Computed values

Crystal, Space group, Case, experiment, Method, Remark, net magnetic moment μ [μ_B/atom]
Fe₂PtNi, Cmmm, [001] axis strained uniaxially by -2%, -, DFT (PBE), -, 1.6
Sr₂TiRuO₆, P4/mmm, P = 3 GPa, -, AM05, -, 0.0
Li₃Fe₃NiO₈, R3̄m, -, -, rSCAN, -, 1.0
manganese dibromide (MnBr₂), -, two-dimensional crystal, -, hybrid DFT (HSE06), -, 1.7
NbMo₂VS₈, P6̄m2, -, -, DFT (LDA), -, 0.0
BaSr2Ru3O9, Cmmm, "-4.5% biaxial strain in the (100) plane, other dimensions held", -, DFT (PBE), doubtful, 0.3
FeCo2, I4/mmm, -, -, DFT (PBE), -, 1.9
CuMnSb, I4̄m2, [110] axis strained uniaxially by +3%, -, DFT (PBEsol), -, 0.0
FePtPdNi, R3m, "biaxial ε∥ = +2%, (101̄0) plane", -, vdW-DF-cx, -, 1.0
MgMn₃Te₄, P4̄m2, -, -, DFT (PBEsol), -, 0.0
Cu2Sb-type MnAlGe, P4/nmm, -, "net moment = 0.567 μB/atom (extrapolated to 0 K, by magnetisation measurements, on a single crystal)", DFT (LDA), -, 0.6
CoPtCu₆, P6̄m2, -, -, DFT (PBE), -, 0.2
VAu₄, I4/m, "biaxial ε∥ = -1.2%, (110) plane", "unstrained VAu4 (I4/m): saturation moment per atom = 0.2 μB (approximate, one of several experimental values)", DFT (PBE), -, 0.4
FeTaS₄, P6̄m2, -, -, DFT (PBE), -, 0.2
SrCo3O4, Pm-3m, -, -, DFT (PBEsol), -, 1.1
CeLaSb₂Te₂, P4mm, [100] axis strained uniaxially by -1.5%, -, DFT (PBEsol), -, 0.1